crystal & symmetry & case & theory & result & experiment \\
\hline
W4S5Se3 & P3m1 & -1% biaxial strain in the (0001) plane & PBE+D3(BJ) & lattice parameter along the a axis 3.166 Å; lattice constant c 24.83 Å; theoretical density 8.722 g cm⁻³; average nearest-neighbor distance 2.435 Å; minimum distance from Se to its nearest neighbors 2.522 Å; longest Se–neighbour distance in the first coordination sphere 2.522 Å & - \\
rhombohedral ZrTi$_{3}$N$_{4}$ (zirconium titanium nitride) & No. 166 & under biaxial strain of -0.8% in the (0001) plane & PBEsol & lattice parameter along the a axis 3.015 Å; lattice constant c 29.98 Å; theoretical density 6.140 g cm⁻³; average nearest-neighbor distance 2.124 Å; minimum distance from Zr to its nearest neighbors 2.238 Å; longest Zr–neighbour distance in the first coordination sphere 2.238 Å & - \\
hexagonal Y$_{2}$ScAlO$_{6}$ (yttrium scandium aluminum oxide) & No. 187 & at 1.5 GPa & PBEsol & lattice parameter along the a axis 3.500 Å; lattice constant c 11.70 Å; theoretical density 4.626 g cm⁻³; average nearest-neighbor distance 2.003 Å; minimum distance from Y to its nearest neighbors 2.249 Å; longest Y–neighbour distance in the first coordination sphere 2.264 Å & - \\
half-Heusler niobium iron antimonide & - & - & PBEsol & lattice parameter along the a axis 5.887 Å; theoretical density 8.807 g cm⁻³; average nearest-neighbor distance 2.549 Å & a = 5.95 Å (half-Heusler, ceramic) \\
trigonal YInAlN$_{3}$ (yttrium indium aluminum nitride) & No. 156 & under biaxial strain of -1% in the (0001) plane & PBEsol & lattice parameter along the a axis 3.199 Å; lattice constant c 7.820 Å; theoretical density 6.535 g cm⁻³; average nearest-neighbor distance 2.222 Å; minimum distance from Al to its nearest neighbors 2.138 Å; longest Al–neighbour distance in the first coordination sphere 2.165 Å & - \\
monoclinic Mn2 O7 Si1 Te1 & No. 8 & under biaxial strain of -2.4% in the (001) plane & PBEsol & lattice parameter along the a axis 6.168 Å; lattice parameter b 7.946 Å; lattice constant c 5.139 Å; theoretical density 4.992 g cm⁻³; average nearest-neighbor distance 1.805 Å; minimum distance from Si to its nearest neighbors 1.688 Å & - \\
Pd2CoAl & P3m1 & at 2.5 GPa & PBEsol & lattice parameter along the a axis 2.742 Å; lattice constant c 8.149 Å; theoretical density 9.347 g cm⁻³; average nearest-neighbor distance 2.490 Å; mean Pd-site bond distance (CN = 12) 2.709 Å & - \\
monoclinic CoPt$_{2}$NiSi$_{4}$ (cobalt platinum nickel silicide) & No. 6 & -1% strain applied along the [001] axis & PBEsol & lattice parameter along the a axis 5.309 Å; lattice parameter b 3.429 Å; lattice constant c 5.774 Å; theoretical density 9.797 g cm⁻³; average nearest-neighbor distance 2.303 Å; minimum distance from Pt to its nearest neighbors 2.365 Å & - \\
rhombohedral MgCdZn$_{3}$O$_{5}$ (magnesium cadmium zinc oxide) & No. 160 & under biaxial strain of -1.5% in the (10$\bar{1}$0) plane & PBE & lattice parameter along the a axis 3.354 Å; lattice constant c 40.72 Å; theoretical density 5.270 g cm⁻³; average nearest-neighbor distance 1.998 Å; minimum distance from Cd to its nearest neighbors 2.163 Å; longest Cd–neighbour distance in the first coordination sphere 2.218 Å & - \\
orthorhombic tantalum(V) oxide (Ta$_{2}$O$_{5}$) & No. 65 & -2% strain applied along the [010] axis & PBE & lattice parameter along the a axis 3.914 Å; lattice parameter b 12.88 Å; lattice constant c 3.891 Å; theoretical density 7.477 g cm⁻³; average nearest-neighbor distance 1.944 Å; minimum distance from Ta to its nearest neighbors 1.899 Å & unstrained Ta2O5 (orthorhombic): density 8 g/cm³ \\
rutile SnO2 & P42/mnm & -1.5% uniaxial strain along [001] & PBEsol & lattice parameter along the a axis 4.796 Å; lattice constant c 3.164 Å; theoretical density 6.878 g cm⁻³; average nearest-neighbor distance 2.059 Å; minimum distance from Sn to its nearest neighbors 2.059 Å; longest Sn–neighbour distance in the first coordination sphere 2.074 Å & unstrained SnO2 (rutile, P42/mnm): a = 4.737, c = 3.186 Å (diffraction); unstrained SnO2 (tetragonal, P42/mnm): density 7 g/cm³ \\
orthorhombic Nb1 Pb2 Si2 Ti3 & No. 47 & at 16 GPa & r2SCAN & lattice parameter along the a axis 3.746 Å; lattice parameter b 4.481 Å; lattice constant c 7.786 Å; theoretical density 8.984 g cm⁻³; average nearest-neighbor distance 2.689 Å; mean Pb-site bond distance (CN = 12) 2.864 Å & - \\
hexagonal TaNbN$_{2}$ (tantalum niobium nitride) & No. 174 & - & PBEsol & lattice parameter along the a axis 5.189 Å; lattice constant c 5.789 Å; theoretical density 11.14 g cm⁻³; average nearest-neighbor distance 2.073 Å & - \\
Fe4Sn2O9F2 & C2/m & - & PBE+U & lattice parameter along the a axis 13.51 Å; lattice parameter b 3.297 Å; lattice constant c 11.57 Å; ∠(a, c) of the conventional cell 116.3 deg & - \\
NbSSe & - & sheet & PBEsol & lattice parameter along the a axis 3.360 Å; average nearest-neighbor distance 2.498 Å; geometric thickness (center to center of the outermost atoms) 3.220 Å; minimum distance from Nb to its nearest neighbors 2.450 Å; longest Nb–neighbour distance in the first coordination sphere 2.594 Å & - \\
CuZnAs & F-43m & - & PBEsol & lattice parameter along the a axis 5.814 Å; theoretical density 6.888 g cm⁻³; average nearest-neighbor distance 2.518 Å; minimum distance from As to its nearest neighbors 2.518 Å; longest As–neighbour distance in the first coordination sphere 2.518 Å & a = 5.872 Å (cubic) \\